DFT results

Compound, Space group, observed, Method, Mean atomic volume [A^3/atom]
KNa₂LaPd₆B₂, "R-3m, no. 166", -, r²SCAN, 23
Re₂O₇, "R-3, no. 148", Re2O7 (P212121): volume = 14.38 Å³/atom (diffraction), r²SCAN, 16
Li₈Ba₃Ca₃Si₄N₁₂, "P2, no. 3", -, r²SCAN, 12
MoB2O6, P2/m, -, r²SCAN, 14
Ba4Cu3O6(CO3), Imm2, -, r2SCAN+U, 15
Te2SO7, Pmn21, volume = 14.33 Å³/atom (diffraction), r2SCAN+D4, 14
RbHf₂TaN₄, "P-6m2, no. 187", -, r²SCAN, 13
Hf2BBi, P63/mmc, -, r2SCAN+rVV10, 19